{"formula": "CrBiS2Br2", "sg": "Pmm2, no. 25", "case": "ultrathin sheet, layer count 2", "xc": "rev-vdW-DF2", "mean distance to the nearest neighbour [Å]": 2.592, "height between the outermost atoms [Å]": 14.65, "mean spacing of the layers [Å]": 8.354}
{"formula": "Ti2N2ClBr", "sg": "Pmm2, no. 25", "case": "ultrathin sheet, 1 monolayer", "xc": "LDA", "remark": "doubtful", "electron affinity [eV]": 5.87}
{"formula": "NaYbS2", "sg": "R-3m", "case": "(11-20) surface, 5.9 Å film", "xc": "GGA-PBE", "mean distance to the nearest neighbour [Å]": 2.657, "distance between the film's outermost nuclei [Å]": 3.981, "shortest distance between two atoms [Å]": 2.557}
{"formula": "rock-salt ZrN(0 0 1)", "case": "film thickness 6.8 Å", "xc": "BLYP", "work function [eV]": 2.03, "experiment": "ZrN (Fm-3m): work function 3.9 eV"}
{"formula": "CdGa2S4", "sg": "Ama2", "xc": "PET-MAD-S 1.6 (machine-learned potential)", "shear modulus (Hill average) [GPa]": 20.70, "Young's modulus (Hill average) [GPa]": 53.46, "highest zone-centre vibration of the computed cell [cm⁻¹]": 384.2, "Poisson's ratio (Hill average)": 0.291, "longitudinal speed of sound in a polycrystal [km/s]": 4.233, "transverse speed of sound in a polycrystal [km/s]": 2.296}
{"formula": "NiPd2Co(1 1 0)", "sg": "Pmmm, no. 47", "case": "film thickness 4.3 Å", "xc": "GGA-PBEsol", "density of states within about 0.2 eV of the Fermi level [states/eV per atom]": 1.511, "spin polarisation near the Fermi level [%]": -72.67, "largest spin moment on one atom [μB]": 2.076}
{"formula": "fluorite CdF2", "sg": "Fm-3m", "case": "(111) surface, 19.0 Å film", "xc": "PET-MAD-S 1.6 (machine-learned potential)", "surface energy [J/m2]": 0.50}
{"formula": "SnZnO3(0 0 1)", "sg": "C2/m, no. 12", "case": "film thickness 17.4 Å", "xc": "HSE06@PBE", "calculated smallest direct gap [eV]": 3.139, "experiment": "bulk SnZnO3 (R-3): optical gap 3.7 eV (at an unstated temperature, by optical absorption)"}